Simulation summary

orthorhombic PrNi2Pd2Al (Cmmm, orthorhombic) by r²SCAN → phonon-limited resistivity at 300 K along the best direction in r2SCAN 10.59 μΩ cm
Ag3TaS4 (Pnma) by r2SCAN+rVV10 → net moment 0.0 μB/atom
rhombohedral LiBaMgInTe3 (R3m, rhombohedral) by r2SCAN+rVV10 → net moment 0.0 μB/atom
CaCuO2 (P4/mmm) by r2SCAN+U (remark: without LO-TO splitting) → top optical phonon 603 cm-1; vs observed: CaCuO2 (infinite-layer, P4/mmm): highest zone-centre phonon 573 cm⁻¹ (film, 300 K, infrared reflectivity)
tetragonal HfNb4N (I4/mmm, tetragonal) by r²SCAN → bulk modulus 195 GPa
AgIn5 (P4/mmm), (001) surface by r²SCAN → surface energy 0.3 J/m2
cubic LaRu3C (Pm-3m, cubic) by r2SCAN+rVV10 → density 10.20 g/cm³, energy above competing phases 137 meV/atom, cohesive energy 6.45 eV/atom, states at Fermi level 0.47 per eV per atom
Cu2FeAlO4 (Pmn21) by r2SCAN+U (remark: the magnetic order is undecided) → net moment 0.6 μB/atom
double perovskite Sr2CdTeO6 by QSGW with the vertex → band gap by QSGW with the vertex 5.01 eV, least direct gap by QSGW with the vertex 5.01 eV; vs observed: band gap 3.8 eV (powder, diffuse reflectance)
rhombohedral La3Cu3BiAs3 (R3c, rhombohedral) by r²SCAN → volume 22 Å³/atom
tetragonal Cu2HgSiTe4 (I-4, tetragonal) by HSE06 → computed band gap 1.0 eV
BaZn13 (Fm-3c) by r²SCAN → density 7.24 g/cm³, energy above competing phases -50 meV/atom, cohesive energy 1.73 eV/atom, states at Fermi level 0.15 per eV per atom
orthorhombic HgCd2SeS2 (Imm2, orthorhombic) by r2SCAN+rVV10 → energy of formation -0.6 eV/atom
orthorhombic Cd2InSbTe2 (Imm2, orthorhombic) by r2SCAN+rVV10 → net moment 0.0 μB/atom
tetragonal In2AsSe (P4/mmm, tetragonal) by anisotropic Eliashberg theory in r2SCAN → superconducting temperature by anisotropic Eliashberg theory in r2SCAN, with any correction for spin-orbit coupling 0.2 K
CsGaBi2Sb2 (Pnma) by r2SCAN+rVV10 → shear modulus 16 GPa, Young's modulus 40 GPa